Calculated properties

According to PBEsol, HfNbAlC in #164 has a unit-cell parameter a of 3.172 Å and a length of lattice vector c of 14.06 Å.
At the PET-OMat-S (machine-learned potential) level, ordered Al$_{0.625}$In$_{0.125}$Ga$_{0.25}$P$_{0.25}$As$_{0.75}$ in #6 shows a V/N of 23.5 Å³/atom.
At the PBEsol level, InGa5N6 in R3 shows a unit-cell parameter a of 5.614 Å and a length of lattice vector c of 15.80 Å.
At the PBEsol level, rutile NiF$_2$ (0 0 1) (7.7 Å film) (remark: doubtful) shows a surface energy of 0.87 J m⁻².
At the PBE level, a neutral Mg vacancy in rutile MgF2 in P42/mnm (24-atom cell) shows a total magnetic moment per cell of 2 Bohr magnetons and a highest spin magnetic moment among all atomic sites of 0.373 Bohr magnetons.
At the LDA level, an ultrathin sheet of ZrTe$_5$ in #63 (1 layer) shows an electron work function of 4.67 eV.
At the PBE level, RuCu (10$\bar{1}$0) in #166 (6.0 Å film) (remark: doubtful) shows a D(E) averaged from about 0.2 eV below to about 0.2 eV above E$_F$ of 1.306 states/eV per atom.
At the LDA level, the (11-20) surface of In2Al3As4Sb in R3m (8.4 Å film) shows a computed bandgap of 1.06 eV.
Measurements on LaMnSi2 (Cmcm) find a saturation moment per atom of 0.45 μB (powder, 4.2 K, magnetisation extrapolated to infinite field). According to PBEsol, LaMnSi2 in Cmcm has a net spin moment of 0.46 μ_B/atom.
Measurements on GaSb (F-43m) find a longitudinal speed of sound of 4.3 km/s, a transverse speed of sound of 2.52 km/s and a Debye temperature of 265 K (bulk value). At the PET-OMat-S (machine-learned potential) level, zinc-blende GaSb in F-43m shows a polycrystalline longitudinal sound velocity of 4.023 km/s, a speed of sound (shear waves, polycrystal) of 2.382 km/s and an elastic-constant Debye temperature T$_D$ of 252.8 K.
At the r2SCAN level, a sheet of PbSnO2 in P4mm (1 layer) (remark: doubtful) shows an electron affinity of 3.07 eV.
According to PBEsol, the (001) surface of open-framework Si (Si24) in Cmcm (12.7 Å film, hydrogen-capped) has an electron affinity of 3.92 eV.
At the MACE-MPA-0 (machine-learned potential) level, a $\mathrm{C_{N}}$ center (next to 2 Al and 2 Ga) in GaAl$_2$N$_3$ in #3 (1 in 12) shows an energy of substitution of 3.19 eV.
At the r2SCAN level, the (11-20) surface of Pb4CdSTe4 in R3m (4.4 Å film) shows a mean nearest-neighbour (NN) spacing of 2.887 Å, a film thickness measured between the outermost atomic centers of 2.676 Å and a shortest nearest-neighbor distance of 2.677 Å.
At the MACE-MPA-0 (machine-learned potential) level, Mg$_2$Cd$_3$ZnO$_6$ in #12 shows a V/N of 11.7 Å³/atom.
According to PBEsol, Sn2SiGeO8 in Pmmm has a formation enthalpy of -1.88 eV atom⁻¹.
According to PBEsol, a $\mathrm{Ni_{Cu}}$ center in fcc Cu (1 in 27) (remark: doubtful) has an energy of substitution of 0.04 eV.
At the PBEsol level, a film with its surfaces parallel to the (110) planes of LiAg (about 13 Å thick, with Hf for the outermost Li) shows a D(E) averaged from about 0.2 eV below to about 0.2 eV above E$_F$ of 0.546 states/eV per atom.
Measurements on ZrO2 (amorphous) find a mean surface energy of 0.7 J/m² (surface enthalpy, derived from experimental data). According to PBE, the (110) surface of anatase-type ZrO2 in I41/amd (4.2 Å film) (remark: doubtful: it includes the strain energy of another functional's geometry) has a surface energy of 1.70 J m⁻².
At the PBE+D3(BJ) level, YTaBr2Cl6 in P1 shows a ρ of 3.638 g/cm^3, a mean nearest-neighbour (NN) spacing of 2.420 Å, a unit-cell parameter a of 6.335 Å, a lattice constant b of 6.356 Å, a length of lattice vector c of 7.532 Å and an average nearest-neighbor distance for chlorine atoms of 2.393 Å.
According to HSEsol, ordered Si$_{0.5}$Ge$_{0.5}$ (1 0 0) in #51 (7.9 Å film, hydrogen-capped) has a computed direct band gap of 1.847 eV.
According to EAM (force field), the (010) surface of TaW in Cmme (9.2 Å film) has a surface energy of 2.24 J m⁻².
At the SCAN level, alpha-quartz GeO$_2$ (0001) (5.7 Å film) shows an ionization potential of 8.46 eV.
At the LAK level, FeNiB in Fmmm shows a D(E) averaged from about 0.4 eV below to about 0.4 eV above E$_F$ of 0.558 states/eV per atom, a spin polarization near the Fermi level of -50.44 % and a highest spin magnetic moment among all atomic sites of 2.522 Bohr magnetons.